Calculated properties

| Formula | Space group | System | Method | Remark | Result | observed |
|---|---|---|---|---|---|---|
| GaAlHf6N2 | No. 38 | -0.8% uniaxial strain along [001] | BEEF-vdW | - | V/N 16.6 Å³ per atom | - |
| niobium disulphide (NbS2) | No. 187 | - | rev-vdW-DF2 | - | enthalpy of formation -1.22 eV atom⁻¹ | NbS2 (phase not stated): formation enthalpy = -356 kJ/mol (298.15 K) |
| Ni3ScZr2 | No. 71 | - | r²SCAN | - | volumetric mass density 6.870 g/cc; nearest-neighbor distance averaged over all atoms 2.626 Å; lattice constant a 3.314 Å; unit cell dimension b 4.127 Å; cell parameter along the c axis 14.26 Å; mean distance between the Ni site and its first-shell neighbors 2.851 Å | - |
| AgLi8 | No. 139 | - | LDA | - | density of states within about 0.2 eV of the Fermi energy 0.467 states/eV per atom | - |
| PuRbCO5 | No. 194 | - | r²SCAN | - | net spin moment 0.38 μ_B/atom | - |
| SrMg2Hg6 | Immm | - | HSE | - | density of states within about 0.2 eV of the Fermi energy 0.320 states/eV per atom | - |
| BiSnTe3 | No. 11 | - | r²SCAN | - | spectral reflectance at 589 nm 50.33 %; index of refraction at 589 nm 4.977; 589 nm extinction coefficient 2.087; index of refraction at 193 nm 0.871; 193 nm extinction coefficient 1.841 | - |
| α-yttrium sulfide fluoride | - | - | r²SCAN | - | V/N 16.2 Å³ per atom | YSF (P63/mmc): volume = 19.75 Å³/atom (diffraction) |
| Pt3Ti2ZrSi3 | No. 156 | -2% biaxial strain in the (0001) plane | HSE | doubtful: the result may have an error that comes from the set-up or the analysis | electron effective mass m* 0.72 m_0 | - |
| Ca3SiO | No. 74 | +1% uniaxial strain along [100] | GGA-PBEsol | - | V/N 20.5 Å³ per atom | unstrained Ca3SiO (Pnma): volume = 20.98 Å³/atom (diffraction) |
| SnInSc | No. 63 | - | GGA-PBEsol | - | V/N 22.5 Å³ per atom | - |
| Hg2V | No. 139 | - | GGA-PBEsol | - | net spin moment 0.00 μ_B/atom | - |